Within an optimally tuned hybrid with spin-orbit coupling, Ca2ZnN2 [I4/mmm] is found to have a calculated band gap of 1.82 eV. When it is measured, the band gap is 1.6 eV (crystalline Ca2ZnN2, powder).